Ba$_2$(BO$_3$)(NO$_3$) (space group Pmm2) | r2SCAN | net spin moment: 0.00 μ_B/atom
V$_3$BN (space group Cmcm) | r2SCAN | net spin moment: 0.03 μ_B/atom
Pd3BrCl5 (space group P1) | HSE06 | calculated direct band gap: 2.06 eV
KTa2O4Cl2F (space group I4/mmm) | r2SCAN+rVV10 | bulk elastic modulus: 56 GPa
HgIn2Se4 (space group I-4) | r2SCAN | atomic volume: 29.4 A^3/atom; vs experiment: volume = 28.00 Å³/atom (diffraction)
Fe$_3$O$_4$ (space group Pmma) | PBE+U | calculated direct band gap: 0.84 eV
LaIrGe (space group I4$_1$md) | r2SCAN | formation energy from the elements: -0.94 eV per atom
orthorhombic UMoO5 (space group P222_1) | r2SCAN+rVV10 | average potential for lithium uptake down to 0.05 V: 1.02 V | specific capacity for lithium down to 0.05 V: 647 mAh/g | volumetric change when discharged against lithium to a 0.05 V cut-off: 59 %
Na$_2$HgSnS$_4$ (space group Pmn2$_1$) | r2SCAN | net spin moment: 0.00 μ_B/atom
Ni$_2$(AsO$_4$)F (space group I4$_1$/amd) | r2SCAN+U | theoretical density: 4.79 g/cm3
TiC (space group P6$_3$/mmc), spin polarisation off | r2SCAN | theoretical density: 4.81 g/cm3 | cohesive energy: 6.98 eV per atom | density of states at the Fermi energy: 0.21 per eV per atom; vs experiment: TiC (B1, Fm-3m): cohesive energy = 1370 kJ/mol; TiC (NaCl type, Fm-3m): density = 4.938 g/cm³ (X-ray density)
ThPtP (space group P-6m2) | PBEsol | intrinsic resistivity at 300 K: 73.0 μΩ·cm
KNaCoO$_3$ (space group C2/c) | r2SCAN+U | formation energy from the elements: -1.42 eV per atom
CsTaO3 (space group C2/m) | PBE | atomic volume: 18.3 A^3/atom
Cs$_5$Pt$_4$Tl (space group I$\bar{4}$) | PBE | formation energy from the elements: 0.15 eV per atom
Pd$_2$TiBO$_5$ (space group P4/nmm) | r2SCAN | net spin moment: 0.00 μ_B/atom
Hf$_2$TiO$_6$ (space group C2/c) | PBE | formation energy from the elements: -3.26 eV per atom
CrReRuP (space group I$\bar{4}$) | r2SCAN | shear modulus: 97.8 GPa | Young's modulus E: 257 GPa
FeO (space group P2/m) | r2SCAN+U | theoretical density: 3.04 g/cm3; vs experiment: FeO (wuestite, Fm-3m): density = 6 g/cm³
CsCuF5 (space group Cc) | r2SCAN | largest atomic magnetic moment: 0.49 μB | μ$_{0M}$: 0.10 T | energy gain of the FM state over the most stable alternative spin configuration: 0.0 meV per magnetic atom
ZrTa$_2$ReOs$_2$ (space group P4/mmm), compare: mixture | RPBE | V$_{RPBE}$: 16.97 A^3/atom | RPBE formation energy: -0.405 eV per atom
NaBaNbS$_4$ (space group I$\bar{4}$) | r2SCANh | atomic volume: 28.4 A^3/atom
Li$_2$Ge$_2$O$_5$ (space group Ccc2) | r2SCAN | theoretical density: 3.52 g/cm3 | cohesive energy: 4.79 eV per atom
BaCdPb (space group Pnma) | PBE | atomic volume: 34.2 A^3/atom